Simulation summary

[rVV10] Ag-Sn compound AgSn in I4₁/amd, #141: calculated band gap = 0.0 eV
[DFT-PBEsol] Cs2InBiIBr5 in P1 (remark: without LO-TO splitting): highest zone-center phonon frequency = 144 cm⁻¹
[DFT-HSE06] RaMg2SeS2 in Immm: mean distance from Se to its 2 nearest neighbours = 2.607 Å
[HISS] Y-Ti-Pd-Cu compound YTiPdCu in F4̄3m, #216: lowest optical phonon at the zone centre (negative if imaginary) = 79.80 cm⁻¹
[PET-MAD-S 1.6 (machine-learned potential)] CsAgF₅ (cesium silver fluoride) in C2/m, #12: formation energy = -1.7 eV per atom
[MACE-MPA-0+D3(BJ) (machine-learned potential)] antiperovskite Sr₃SnO in Pm3̄m, #221, +1.6% strain along the [001] axis, no transverse cell relaxation: energy relative to the unstrained cell = 1.956 meV/atom, uniaxial stress, positive in tension = 1.441 GPa
[DFT-r2SCAN] Ag2CaSnCl6 in R3: density = 3.672 g/cm³, mean distance to the nearest neighbour = 2.701 Å, lattice constant a = 6.993 Å, lattice constant c = 18.81 Å, mean distance from the Ca site to its 6 nearest neighbours = 2.753 Å
[WC] Sc-Zr-V-Bi compound ScZrV₂Bi₂ in I4mm, #107, lattice parameters set to ScZrV₂Sb₂ values: density of states within about 0.2 eV of the Fermi level = 0.595 states/eV per atom
[DFT-r2SCAN] LiRhS₂ (lithium rhodium sulfide) in P3̄m1, #164: mean electron effective mass = 0.60 electron masses
[DFT-r2SCAN] Pb₄Sn₂SeSTe₄ in Cm, #8 (remark: doubtful: the cells may differ in a second way, such as a distortion that only some of them made, so their differences needn't come from the stated change): volume = 32 Å³ per atom
[TM] Sc-Ti compound ScTi₅ in P6̄2m, #189, lattice parameters set to ScZr₅ values: calculated band gap = 0.0 eV
[PET-OMat-S (machine-learned potential)] V-Ni compound V₃Ni₂ in I4/mmm, #139, +2% strain along the [001] axis, no transverse cell relaxation: lowest optical phonon at the zone centre (negative if imaginary) = 106.2 cm⁻¹
[DFT-r2SCAN] CaRhAl₄Si₂ (calcium rhodium aluminum silicide) in P4/mmm, #123: volume = 18 Å³ per atom
[optPBE-vdW] orthorhombic SiS₂ in Ibam, #72, +3% axial strain in the [100] direction: volume = 26 Å³ per atom [observed: unstrained SiS2 (Ibam): volume 24.65 Å³/atom (diffraction)]
[MACE-MPA-0 (machine-learned potential)] Ni2GaGe in P63/mmc (remark: without LO-TO splitting): highest zone-center phonon frequency = 236 cm⁻¹
[DFT-r2SCAN] AcCuOTe in P4/nmm, +2% biaxial strain in the (001) plane (remark: without LO-TO splitting): highest zone-center phonon frequency = 388 cm⁻¹
[PET-OMAD-S (machine-learned potential)] C₅Ge₂Si₃ in R3m, #160: formation energy = 0.5 eV per atom
[DFT-HSE06] Ga₄AlP₅ (gallium aluminum phosphide) in I4̄m2, #119: calculated smallest direct gap = 2.279 eV
[HISS+SOC] Y₃AsTe₂ in P3̄m1, #164 (remark: without LO-TO splitting): highest zone-center phonon frequency = 215 cm⁻¹
[HISS] Nb-Cr-Mn compound Nb₂CrMn in Fm3̄m, #225, +1% axial strain in the [001] direction: calculated band gap = 0.0 eV
[DFT (LDA)] In₃GaSeS₃ in Pm, #6: hole mass (harmonic mean over directions) = 0.591 m_e
[SG4] HfTiIr₂Cu₂Ga₂ in P4̄m2, #115: density of states within about 0.2 eV of the Fermi level = 0.681 states/eV per atom
[rVV10] Zr3Se4Te2 in P-3m1: volume = 28 Å³ per atom
[PBEsol+SOC] MgZr₃P (magnesium zirconium phosphide) in Pm3̄m, #221: density of states within about 0.2 eV of the Fermi level = 0.685 states/eV per atom
[DFT-PBEsol] MgCd₂SeSTe in Cm, #8, +1% isotropic strain within the (001) plane: lowest optical phonon at the zone centre (negative if imaginary) = 45.22 cm⁻¹
[SevenNet-0 (machine-learned potential)] NbVPt3Zn in I4/mmm: transverse speed of sound in a polycrystal = 1.703 km/s, elastic Debye temperature = 230.4 K
[DFT-HSE06] GeSiO₄ in I4̄, #82: calculated band gap = 6.8 eV
[DFT-PBEsol] MoAs₂ (molybdenum arsenide) in C2/m, #12, under an applied pressure of 5 GPa: volume = 16 Å³ per atom [observed: MoAs2 (C2) at ambient pressure: volume 16.77 Å³/atom (diffraction)]
[DFT-HSE06] wurtzite ZnS in P6₃mc, #186, -2.4% axial strain in the [112̄0] direction: calculated band gap = 3.2 eV [observed: unstrained ZnS (2H, P63mc): band gap 3.91 eV (2 K, gap at Gamma)]
[HISS] Hf₄TaW₃Si₄ (hafnium tantalum tungsten silicide) in I4̄2m, #121, (001) biaxial strain, ε∥ = -2.25%, ε⊥ = 0: energy relative to the unstrained cell = 28.32 meV/atom, mean in-plane stress, positive in tension = -12.65 GPa
[DFT-r2SCAN] bct Si in I4/mmm, #139, +0.75% axial strain in the [001] direction: volume = 21 Å³ per atom [observed: unstrained Si (Fd-3m): volume 20.02 Å³/atom (diffraction)]
[DFT-r2SCAN] delta-Al3Ni2 in P-3m1, -3% uniaxial strain along [11-20]: mean transverse strain = 0.746 %